First-principles data

## rhombohedral O₆Pb₃Sn (R3̄)
MACE-MPA-0+D3(BJ) (machine-learned potential) results
volume: 15 Å³ per atom

## Ca2PdAu (Fm-3m)
DFT-HSE06 results
volume: 23 Å³ per atom

## triclinic Al₂H₂SSe (P1)
r2SCAN+D3(BJ) results
volume: 20 Å³ per atom

## rhombohedral CaClNSr (R3m)
DFT-PBEsol results
volume: 20 Å³ per atom

## TaZrN (P4/nmm)
DFT-r2SCAN results
volume: 15 Å³ per atom

## tetragonal Al₃CuRu₂ (P4/mmm)
DFT-r2SCAN results
volume: 13 Å³ per atom

## tetragonal Ir₃LiTi₂ (P4/mmm)
HISS results
volume: 14 Å³ per atom

## monoclinic GeSn₃Ta₄ (Cm)
DFT-r2SCAN results
volume: 19 Å³ per atom

## monoclinic AuClCs₃I₂K (Pm)
r2SCAN+D4 results
volume: 48 Å³ per atom

## hexagonal InRbS₄Y₂ (P6̄m2)
PET-OMAD-S (machine-learned potential) results
volume: 25 Å³ per atom

## CdSbO2F (P21/m), +0.5% biaxial strain in the (100) plane
HSE06+D3(BJ) results
volume: 15 Å³ per atom

## hexagonal SSc (P6̄m2)
MS-B86bl results
volume: 18 Å³ per atom
lab value: SSc (Fm-3m): volume 17.23 Å³/atom (diffraction)